With LDA+U, we obtain for TiSiO4 (I-4) (on the lattice of GeSiO4) a calculated E_gap of 4.7 eV.

Calculations on CsYTe2 (R-3m) with r2SCAN (remark: doubtful: it includes the strain energy of another functional's geometry) yield a formation energy per atom of -1.7 eV/atom.

Calculations on Ti2NbB6 (R-3m) with PBE yield an average volume per atom of 9 Å3/atom.

Calculations on WMoC (I-4m2) with PET-MAD-S 1.6 (machine-learned potential) yield a formation energy per atom of 0.0 eV/atom.

With LDA, we obtain for macedonite (lead(II) titanate) (-2.4% biaxial strain in the (001) plane) an E_strain of 6.993 meV per atom and an average of the two in-plane principal stresses (tension taken as positive) of -3.289 GPa.

Calculations on hcp elemental cadmium (+4.5% shear strain between [0001] and [11-20]) with r2SCAN yield a min. optical phonon freq. at Γ (imag. as negative) of 34.43 1/cm.

With PET-OMAD-S (machine-learned potential), we obtain for BeZnS2 (P3m1) an elastic stiffness coefficient c44 of 40.21 GPa, a Poisson's ratio (Hill) of 0.271, a polycrystalline longitudinal elastic wave velocity vl of 6.501 km/s, a transverse elastic wave velocity in the polycrystal of 3.646 km/s and a Debye temperature from elastic constants of 472.7 K.

Experiment gives Rb (Im-3m) at ambient pressure a volume of 87.10 Å³/atom (5 K, diffraction). With PBE, we obtain for elemental rubidium (Rb) (Im-3m) (at 6 GPa) an average volume per atom of 46 Å3/atom.

Calculations on B2 cobalt monoaluminide (Pm-3m) (-0.5% biaxial strain in the (001) plane) with EAM (force field) yield an E_strain of 0.075 meV per atom and an average of the two in-plane principal stresses (tension taken as positive) of -0.157 GPa.

As measured, AlN (P63mc) at ambient pressure has a volume of 10.43 Å³/atom (diffraction). With PBEsol, we obtain for wurtzite aluminium nitride (P63mc) (at 4 GPa) an average volume per atom of 10 Å3/atom.

When LuVO4 (I41/amd) is measured, the volume is 12.80 Å³/atom (298 K, diffraction). With PBEsol, we obtain for zircon-type LuVO4 (I41/amd) an average volume per atom of 13 Å3/atom.

Measurements on unstrained CdTe (F-43m) find a volume of 34.01 Å³/atom (diffraction). Calculations on sphalerite-type cadmium(II) telluride (+0.8% uniaxial strain along [110]) with r2SCAN+D3(BJ) yield an average volume per atom of 35 Å3/atom.